At the r2SCAN+rVV10 level, zinc-blende ZnS in F-43m shows a longitudinal speed of sound of 5.54 km/s, a transverse speed of sound of 2.91 km/s and a Debye temperature of 356 K. Experiment gives ZnS (F-43m) a longitudinal speed of sound of 5.4 km/s (from the elastic moduli and density), a transverse speed of sound of 2.776 km/s (295 K, Voigt-Reuss-Hill average of measured elastic constants) and a Debye temperature of 315 K (cubic, 300 K).
According to PBE+D3, CrB-type niobium monoboride has a longitudinal speed of sound of 8.57 km/s, a transverse speed of sound of 5.29 km/s and a Debye temperature of 776 K. In experiments on NbB (Cmcm), the Debye temperature is 566 K (calorimetric, traces of Nb3B2, low-temperature specific heat).
According to BEEF-vdW, V2AlC MAX phase in P63/mmc has a longitudinal speed of sound of 8.47 km/s, a transverse speed of sound of 5.21 km/s and a Debye temperature of 746 K. Experiment gives V2AlC (P63/mmc) a longitudinal speed of sound of 7.989 km/s (polycrystal, ultrasonic speeds of sound), a transverse speed of sound of 4.913 km/s (polycrystal, ultrasonic speeds of sound) and a Debye temperature of 658 K (polycrystal, calorimetric, low-temperature heat capacity).
At the PBE+D3 level, cassiterite (tin dioxide) shows a longitudinal speed of sound of 6.63 km/s, a transverse speed of sound of 3.57 km/s and a Debye temperature of 498 K. Experiment gives it a longitudinal speed of sound of 7.046 km/s (single crystal, Voigt-Reuss-Hill average of ultrasonic elastic constants), a transverse speed of sound of 3.75 km/s (polycrystal, ultrasonic) and a Debye temperature of 554.8 K (rutile, 298 K, from elastic constants, Hill average of measured single-crystal constants).
According to vdW-DF3-opt2, alpha-potassium lutetium tungstate has a longitudinal speed of sound of 4.54 km/s, a transverse speed of sound of 2.29 km/s and a Debye temperature of 319 K. In the lab, it shows a Debye temperature of 303 K (calorimetric, T^3 term of the low-temperature heat capacity).
According to revPBE, YbFe2O4 in R-3m has a longitudinal speed of sound of 5.49 km/s, a transverse speed of sound of 2.71 km/s and a Debye temperature of 386 K.
According to rVV10, yttrium nickel borocarbide (YNi2B2C) in I4/mmm has a longitudinal speed of sound of 6.76 km/s, a transverse speed of sound of 3.48 km/s and a Debye temperature of 517 K. In experiments on it, the Debye temperature is 525 K (300 K, from elastic constants, RVS).
At the vdW-DF2 level, spinel LiTi2O4 shows a longitudinal speed of sound of 7.77 km/s, a transverse speed of sound of 4.37 km/s and a Debye temperature of 644 K. In experiments on LiTi2O4 (Fd-3m), the Debye temperature is 700 K (normal spinel, ceramic, 0 K, calorimetric, heat-pulse calorimetry).
According to vdW-DF-cx, B33 ZrNi in Cmcm has a longitudinal speed of sound of 5.15 km/s, a transverse speed of sound of 2.26 km/s and a Debye temperature of 294 K. In experiments on it, the Debye temperature is 270 K (CrB type).
According to revTPSS, zinc-blende cadmium sulfide has a longitudinal speed of sound of 4.03 km/s, a transverse speed of sound of 1.82 km/s and a Debye temperature of 204 K. As measured, CdS (P63mc) has a longitudinal speed of sound of 4.5 km/s (300 K) and a Debye temperature of 216 K (calorimetric, low-temperature limit, T = 0; Mn impurity present). As measured, CdS (wurtzite, P63mc) has a transverse speed of sound of 1.84 km/s.
According to revTPSS, LaCoGe3 in I4mm has a longitudinal speed of sound of 5.02 km/s, a transverse speed of sound of 2.88 km/s and a Debye temperature of 362 K.
At the revTPSS level, chromium tetraphosphide (CrP4) in C2/c shows a longitudinal speed of sound of 8.32 km/s, a transverse speed of sound of 5.22 km/s and a Debye temperature of 691 K.
According to LAK, hcp Hf in P63/mmc has a longitudinal speed of sound of 4.00 km/s, a transverse speed of sound of 2.31 km/s and a Debye temperature of 267 K. As measured, it has a longitudinal speed of sound of 3840 m/s (polycrystal), a transverse speed of sound of 2000 m/s (hcp) and a Debye temperature of 252 K (hex).
According to DFT-PBE, YAG (YAG) in Ia-3d has a longitudinal speed of sound of 8.28 km/s, a transverse speed of sound of 4.80 km/s and a Debye temperature of 711 K. As measured, Y3Al5O12 (Ia-3d) has a longitudinal speed of sound of 8.52 km/s (garnet, 298 K, zero-pressure intercept of fit to high-pressure data, sideband fluorescence), a transverse speed of sound of 4.95 km/s (Voigt-Reuss-Hill average of measured elastic constants) and a Debye temperature of 710 K (polycrystal, from elastic constants, ultrasonic pulse-echo speeds of sound).
According to optB88-vdW, chalcopyrite copper indium diselenide has a longitudinal speed of sound of 3.86 km/s, a transverse speed of sound of 1.91 km/s and a Debye temperature of 215 K. In the lab, CuInSe2 (I-42d) shows a longitudinal speed of sound of 4.143 km/s (polycrystal, 295 K, ultrasonic pulse-echo), a transverse speed of sound of 1.982 km/s (polycrystal, 295 K, ultrasonic pulse-echo) and a Debye temperature of 222 K (calorimetric, low-temperature heat capacity).
At the SCAN level, γ-silicon nitride shows a longitudinal speed of sound of 13.0 km/s, a transverse speed of sound of 8.24 km/s and a Debye temperature of 1324 K. As measured, Si3N4 (Fd-3m) has a longitudinal speed of sound of 12.55 km/s (cubic spinel (gamma), ceramic, Brillouin scattering) and a transverse speed of sound of 7.84 km/s (cubic spinel (gamma), ceramic, Brillouin scattering). As measured, Si3N4 (phase not stated) has a Debye temperature of 1150 K.
At the r2SCAN+D3 level, NaBrO3 in P213 shows a longitudinal speed of sound of 4.26 km/s, a transverse speed of sound of 2.41 km/s and a Debye temperature of 327 K. In experiments on it, the longitudinal speed of sound is 3.945 km/s (cubic, single crystal, 300 K, Hill average of single-crystal constants, adiabatic, ultrasonic pulse), the transverse speed of sound is 2.236 km/s (cubic, single crystal, 300 K, Hill average of single-crystal constants, adiabatic, ultrasonic pulse) and the Debye temperature is 217 K (from elastic constants, BrO3 counted as one unit).
At the rVV10 level, Co2Al5 in P6_3/mmc shows a longitudinal speed of sound of 7.41 km/s, a transverse speed of sound of 4.39 km/s and a Debye temperature of 602 K. As measured, it has a Debye temperature of 601 K (single crystal, calorimetric, relaxation calorimetry).
At the PBE+U level, CaMn2O4 in Pbcm shows a longitudinal speed of sound of 6.53 km/s, a transverse speed of sound of 3.86 km/s and a Debye temperature of 559 K.
According to r2SCAN+D4, chalcopyrite cadmium tin arsenide has a longitudinal speed of sound of 4.02 km/s, a transverse speed of sound of 2.14 km/s and a Debye temperature of 232 K. Measurements on it find a transverse speed of sound of 2.06 km/s and a Debye temperature of 234 K (from data near 4 K, thermal conductivity).
According to AM05, CaBi2 in Cmcm has a longitudinal speed of sound of 2.89 km/s, a transverse speed of sound of 1.58 km/s and a Debye temperature of 168 K. When it is measured, the Debye temperature is 157 K (orthorhombic ZrSi2 type, single crystal, calorimetric, low-temperature specific heat in 500 Oe).
At the DFT-PBEsol level, kagome Fe3Sn2 in R-3m shows a longitudinal speed of sound of 4.86 km/s, a transverse speed of sound of 2.73 km/s and a Debye temperature of 362 K.
At the PBE+D3 level, CdI2-type nickel ditelluride (remark: D3 may have made this false) shows a longitudinal speed of sound of 3.83 km/s, a transverse speed of sound of 2.11 km/s and a Debye temperature of 246 K.
According to DFT (LDA), C40 vanadium disilicide in P6_422 has a longitudinal speed of sound of 9.18 km/s, a transverse speed of sound of 5.75 km/s and a Debye temperature of 819 K. Measurements on VSi2 (P6422) find a longitudinal speed of sound of 8.757 km/s (ultrasonic), a transverse speed of sound of 5.535 km/s (ultrasonic) and a Debye temperature of 560 K (calorimetric).